Calculated properties

GeNbS₂ (space group #187) by r²SCAN -> formation energy -0.66 eV/atom
Pt/Rh(111) at 160 °C and 100 Pa by our DFT code (PBE) -> lowest exchange energy with the second layer 0.29 eV, barrier of O + H 0.77 eV, barrier of OH + H 0.20 eV, log10 of the cleaning time in seconds -3.08
β-BiB₃O₆, spin polarization neglected by r²SCAN -> volume 10.8 Å³/atom; vs experiment: BiB3O6 (C2): volume 11.13 Å³/atom (diffraction)
Th2N2SeBr (space group Cmce), (100) surface by r²SCAN -> semilocal ionisation energy 4.79 eV, semilocal electron affinity 4.00 eV
Ga-doped Ge with a doping level of 10^17 cm⁻³ and a growth temperature of 900 °C by VASP (PBEsol with hybrid band edges) (remark: an upper limit) -> log10 of the compensating charge per cm³ 12
LuMo₂CN₂ (space group #194) by r²SCAN -> formation energy -0.84 eV/atom
alpha-Zr₂N₂S by r²SCAN -> formation energy -1.97 eV/atom
wurtzite (2H) BP layer 10 µm thick with a dopant density of 2 × 10^15 cm^-3 by VASP (mBJ) (remark: an upper limit) -> log10 of the tunnelling current at breakdown -20 A/cm²
LuOI (space group P4/nmm), (001) surface by r²SCAN+rVV10 -> ionization energy 6.41 eV
anorpiment (As₂S₃) by r²SCAN+rVV10 -> volume 24.7 Å³/atom; vs experiment: volume 24.42 Å³/atom (diffraction)
MgWO₄·H₂O (space group #15) by r²SCAN -> electronic permittivity by r2SCAN 2.71
Cs3Sb2Cl9 (space group R3m) by HSE06 -> calculated band gap 3.40 eV; vs experiment: Cs3Sb2Cl9 (P-3m1): optical gap 2.86 eV (295 K, UV-vis absorption)
BaIn₂O₄ (barium indium oxide) (space group #13) by r²SCAN -> net magnetic moment 0.00 μB/atom
P-doped ZnTe (10^17.9 cm⁻³) grown at 750 °C with an anion share of 0.55 by our DFT code (r²SCAN) -> log10 of the holes per cm³ 18.05, acceptor level 0.0447 eV, supersaturation -0.694 eV
Mo Σ5(210) CSL boundary with two atoms of boron by our DFT code (PBE) -> boundary energy -2.39 J/m², work of separation 4.98 J/m², boundary expansion 0.758 Å
Ge: germanium with 1 B, 1 Sn and 2 H added, and 3 Ge removed, in charge state −1, structure 364c63 by r²SCAN -> energy from the start -2.14 eV
Σ7(21-30) grain boundary in titanium with segregated sulfur by PBE -> boundary energy 0.344 J/m², segregation energy -0.653 eV per solute, segregation energy of the least bound solute -0.653 eV, boundary expansion 0.618 Å
silicon strained by +0.6% and containing 4×10¹⁴ boron atoms per cm³ by VASP (PBEsol) -> binding energy 32.9 meV, rms radius 3.15 nm, freeze-out temperature 58.8 K
3C-SiC:VV⁰ at ε = (+2, +2, +1.5)% by r²SCAN with broken-symmetry determinants -> zero-spin state above the triplet 0.19 eV
Li₂PdO₃ (lithium palladium oxide) (space group #12) by r²SCAN+rVV10 -> volume 8.9 Å³/atom
SnS₂ (tin sulfide) (space group #166) by HSE06+D3 -> volume 21.8 Å³/atom
Pr2Co2Si2I (space group P-4m2) by r²SCAN -> density 5.98 g/cm³, states at Fermi level 0.388 per eV per atom
Th₅Sn₃ intermetallic (space group #193) by PBE -> volume 31.2 Å³/atom; vs experiment: volume 30.53 Å³/atom (diffraction)
H–Si–NH–Si(NH)(O)–OCH3 dimers at −1% strain by PBE -> strain and crowding energy 1.12 eV per dimer, ionisation energy 2.97 eV
Cs2CaTe2 (space group P-3m1) by DD-RSH-CAM with spin-orbit coupling -> calculated excess of the least direct gap over the band gap by DD-RSH-CAM 0.10 eV
Au₃I₂Br (space group #67) by r²SCAN+rVV10 -> density 8.41 g/cm³, energy above competing phases 7 meV/atom, cohesive energy 2.69 eV/atom
CsSb4O6I (space group P6/mmm), (0001) surface by band alignment in G0W0 (on r²SCAN's bands) -> ionisation energy by G0W0 at the most stable face 6.99 eV, electron affinity by G0W0 2.80 eV
Tl₂SrXeS₂ (space group #164) by HSE06 -> calculated least direct gap 2.52 eV
Y2ScO3Br3 (space group C2/m) by r²SCAN+rVV10 -> hole self-trapping energy 0.47 eV, depth of the self-trapped hole's level 1.68 eV
1T-HfTe2 (space group P-3m1) by r²SCAN+rVV10 -> exfoliation energy 19.9 meV/Å²
ScAu₂Ga intermetallic (space group #225), (110) surface by r²SCAN+rVV10 -> work function 4.25 eV
Mg5Pd4Pt2Hg (space group P4mm) by r²SCAN -> net magnetic moment 0.00 μB/atom